DFT results

Al5 In1 N3 P3 in P31m was studied in PBE, where its volume equals 16.0 Å³ per atom.
Within PBEsol, aluminum at the cadmium position (AlCd) in a sheet of cadmium(II) iodide (doped with 25% aluminum, biaxially strained in-plane by +2.25%) (remark: doubtful: the moment doesn't fit the electron count, so bands are partly filled on this k-mesh) is found to have a calculated widest gap near the Fermi level of 1.593 eV and a calculated gap between filled and empty levels of 0.000 eV.
Within PET-OMAD-S (machine-learned potential), Ga2 S2 Se1 Te1 Tl2 in Pma2 (remark: doubtful: the cell and its end members may not have kept one structure) is found to have an energy of mixing from Tl2Ga2SeTe3 and Tl2Ga2SeS3 in the Pma2 structure of 15.62 meV/atom.
Within PBE, Ga4ScAlAs6 (gallium scandium aluminum arsenide) in Cm is found to have a volume of 24.6 Å³ per atom.
Within rev-vdW-DF2, a sheet of HfZrO4 in C2/m (1 layer) is found to have a cleavage energy of 0.29 J/m².
Within LDA, intermetallic Ru3Pt in Imm2 is found to have a density of states within about 0.4 eV of the Fermi level of 1.052 states/eV per atom.
VWN2 (vanadium tungsten nitride) in P-6m2 was studied in PBE, where its volume equals 9.5 Å³ per atom.
Within PBEsol+D3, Al1 B3 N2 P2 in Cm (remark: doubtful) is found to have a hole mass (harmonic mean over directions) of 0.651 m_e.
Hafnium at the niobium position (HfNb) in Li2TaNbO6 (lithium tantalum niobium oxide) in R-3 (1/4 substitution) was studied in PBEsol (remark: doubtful: the moment doesn't fit the electron count, so bands are partly filled on this k-mesh), where its calculated widest gap near the Fermi level equals 2.680 eV and its calculated gap between filled and empty levels equals 0.000 eV.
Within PBE, Ga4AlSb5 (gallium aluminum antimonide) in Imm2 is found to have a lattice constant a of 4.399 Å, a lattice constant b of 21.96 Å, a lattice constant c of 6.201 Å, a density of 5.071 g/cm³, a mean distance to the nearest neighbour of 2.688 Å and a shortest distance between two atoms of 2.687 Å.
Within PBEsol, a (111)-oriented surface of nickel (4.0-Å-thick slab) is found to have a work function of 5.20 eV. When it is measured, the work function is 5.24 eV (single crystal, (111) face, recommended from several methods).
The (010) surface of PdSe2 in Pa-3 (12.5 Å film) was studied in PBEsol, where its work function equals 4.91 eV. Experimentally, PdSe2 (puckered pentagonal layered, Pbca) has a work function of 4.88 eV (film, 20 layers, Kelvin probe force microscopy).
Within HSE06@PBE, a (11-20)-oriented surface of Al1 B1 N2 in P3m1 (8.6-Å-thick slab) is found to have a calculated band gap of 3.89 eV.
A two-dimensional (2D) nanosheet of 4H-niobium diselenide (2 layers thick) was studied in r2SCAN+D3(BJ), where its density of states within about 0.2 eV of the Fermi level equals 0.896 states/eV per atom.
Sulfur at the antimony position (SSb) in Al3 As2 Sb1 in Imm2 (1/5 substitution) was studied in revPBE+D3(BJ) (remark: doubtful: it includes the strain energy of another functional's geometry), where its substitution energy equals -0.76 eV.
Within PBE+D3(BJ), the neutral iodine self-interstitial (I_i) in I2 Mg1 O6 in P3 (relative to the pure elements, supercell of 27 atoms) (remark: doubtful) is found to have a formation energy of 3.75 eV.
Ga substituting for Ge in GeSi2C2Sn in P3m1 (1 in 4) was studied in PBEsol (remark: doubtful: it includes the strain energy of another functional's geometry), where its substitution energy equals 0.08 eV.
Within HSE06, a two-dimensional (2D) nanosheet of HfZrS4 (hafnium zirconium sulfide) in P2/m (2 layers thick) is found to have a calculated smallest direct gap of 1.850 eV.
Co1 Ge2 Ni3 Si2 in Pm was studied in PET-OMat-S (machine-learned potential), where its volume equals 12.8 Å³ per atom.
Within RPBE, a (001)-oriented surface of rock-salt scandium antimonide in Fm-3m (8.8-Å-thick slab) (remark: doubtful: it includes the strain energy of another functional's geometry) is found to have a surface energy of 0.42 J/m².
Ge1 O6 Sn1 Zn2 in R3 was studied in rigid-ion Morse (force field), where its bulk modulus equals 165 GPa.
Zirconium at the titanium position (ZrTi) in TiNbSi4 (titanium niobium silicide) in F222 (doped with 25% zirconium) was studied in PBE, where its density of states within about 0.4 eV of the Fermi level equals 0.287 states/eV per atom.
Within PBE, the neutral tellurium self-interstitial (Te_i) in Mg3CdTe4 (magnesium cadmium telluride) in P-43m (simulation box of 32 atoms) is found to have a largest shift of a host atom of 1.447 Å.
Within PBEsol, a (0001)-oriented surface of intermetallic RhPd2 in P-3m1 (20.2-Å-thick slab) is found to have a work function of 5.23 eV.